r2SCAN run on PdPb2 (I4/mcm) finished: volume = 23.6 Å³ per atom [observed: volume 22.95 Å³/atom (diffraction)]